DFT results

compound	symmetry	case	experiment	theory	remark	result
AuO8RbS2	P-1, #2	-	-	evGW0@PBEsol	-	calculated VBM–CBM gap 5.09 eV
CaCl5Ti	C2/c, #15	-	-	DFT-LDA	-	net magnetization 0.14 μ_B/atom
Ag2AlO4Sc	R-3m, #166	-	-	SevenNet-l3i5 (machine-learned potential)	-	stiffness matrix element C44 13.76 GPa; Voigt-Reuss-Hill Poisson ratio ν_VRH 0.365
SrMgZnF6	P312	-	-	DSH	-	calculated minimum direct band gap 11.94 eV
C16F8I2	P2_1/c, #14	at 8 GPa	-	PBEsol+D3	-	CBM effective mass 2.24 m0
ordered Cd0.25Zn0.75Se0.25Te0.75	Amm2, #38	-	-	PET-OMat-S (machine-learned potential)	-	heat of formation -0.48 eV per atom
AgNi2Sc3	P4/mmm, #123	(100) biaxial strain, ε = -1.2%	-	PBEsol+DMFT	-	largest local d moment surviving at long times in the paramagnet 0.062 Bohr magnetons; maximum instantaneous local moment of a d shell 1.013 Bohr magnetons; ratio of the quasiparticle effective mass to the band mass 1.101
CoLiN	Pmn2_1, #31	(010) biaxial strain, ε = +4.5%	-	WC	-	density of states within about 0.2 eV of the Fermi energy 0.593 states/eV per atom
AlGa2LuNi4	R-3m, #166	-	-	PBEsol+DMFT	-	largest local d moment surviving at long times in the paramagnet 0.047 Bohr magnetons; maximum instantaneous local moment of a d shell 0.970 Bohr magnetons; ratio of the quasiparticle effective mass to the band mass 1.179
Cl6MgZn2	C2/m, #12	-	-	r2SCAN meta-GGA	doubtful: it includes the strain energy of another functional's geometry	heat of formation -1.61 eV per atom
Ba3CoLa6Ru2	P-31m, #162	-	-	MACE-MPA-0 (machine-learned potential)	without LO-TO splitting	ω_max(Γ) 125 cm⁻¹
AlV2	I4/mmm, #139	-	-	DFT (PBEsol)	-	lowest zone-center optical phonon frequency (negative if imaginary) 271.0 cm⁻¹
XA-type CoFe2Si	-	-	-	DFT-LDA	-	V/N 10.3 Å^3/atom
AuFe4Ti5	P4/mmm, #123	-	-	TM	-	V/N 13.4 Å^3/atom
NbPtSi3Ti	Amm2, #38	-	-	optB88-vdW	doubtful: it includes the strain energy of another functional's geometry	heat of formation -0.44 eV per atom
Ni6PdPt	P-6m2, #187	ferromagnetic (0001) sheets with alternating magnetization	-	PBEsol+SOC	-	density of states within about 0.2 eV of the Fermi energy 2.854 states/eV per atom; max. atomic spin moment m_s 0.101 Bohr magnetons; highest atom-resolved orbital moment m_L in absolute value 0.009 Bohr magnetons; energy with respect to the ferromagnetically initialized state 43.89 meV per Ni atom
CuPbSbTe3	P2_1/m, #11	-	-	HSE06 hybrid DFT	-	calculated minimum direct band gap 1.048 eV
ordered Sc0.5In0.25Ga0.25N	Ima2, #46	at 5 GPa	-	HSE06 hybrid DFT	-	V/N 13.5 Å^3/atom
AgCuF2Pb2S2	P-4m2, #115	-	-	TASK	-	CBM effective mass 0.93 m0
InLa2Pd2	P4/mbm, #127	-	-	DFT (PBEsol)	-	V/N 23.9 Å^3/atom
CrPd8	I4/mmm, #139	ferromagnetic (110) sheets with alternating magnetization	-	HSE06 hybrid DFT	doubtful: it includes the strain energy of another functional's geometry	energy referenced to the state obtained from a ferromagnetic (FM) initial guess -21.29 meV per Cr atom
FeTe	P6_3/mmc, #194	-	-	DFT (PBEsol)	-	net magnetization 0.72 μ_B/atom
Au4CuGa	Cmmm, #65	-	-	optB86b-vdW	doubtful: it includes the strain energy of another functional's geometry	heat of formation -0.09 eV per atom
C4H4N8O2	P2_1/c, #14	+2.4% uniaxial deformation along [001], cell otherwise fixed	-	vdW-DF2	-	calculated minimum direct band gap 2.341 eV
Ca3CrN3	Cmcm, #63	-	a = 8.503, b = 10.284, c = 5.032 Å (diffraction, on the paper's own axes)	DFT (PBEsol)	-	crystal density 3.388 g cm⁻³; average nearest-neighbor distance 2.029 Å; unit-cell edge length a 8.311 Å; b 10.12 Å; cell length c 4.996 Å; average distance from the Cr site to its 3 nearest neighbors 1.762 Å
NTa3Zn	Cmcm, #63	at 6 GPa	-	r2SCAN meta-GGA	-	maximum distance from Zn to its first-shell neighbors 2.712 Å; volume strain ε_V -2.314 %
IAtCl2	P-1	-	-	rVV10	-	calculated VBM–CBM gap 0.29 eV
CCrMnSc2Si2	Cm, #8	Cm ordering, 100% unlike pairs	-	v2-sregTM	doubtful	net magnetization 0.05 μ_B/atom
TaNbRu3	Cmmm	-	-	DFT (PBEsol)	-	heat of formation -0.15 eV per atom
ordered Mg0.25Hg0.75S0.25Se0.75	P3m1, #156	-	-	WC	doubtful: it includes the strain energy of another functional's geometry	heat of formation -0.46 eV per atom
O3Y2	Pbca, #61	-	O3Y2 (Ia-3): density = 5.01 g/cm³ (theoretical density)	r2SCAN meta-GGA	-	crystal density 5.243 g cm⁻³; average nearest-neighbor distance 2.233 Å; unit-cell edge length a 5.775 Å; b 5.945 Å; cell length c 16.66 Å; average distance from the Y site to its 6 nearest neighbors 2.295 Å
Ag2Cu4Ni	R3m, #160	at 5 GPa	-	DFT (PBEsol)	-	density of states within about 0.2 eV of the Fermi energy 0.438 states/eV per atom; max. atomic spin moment m_s 0.000 Bohr magnetons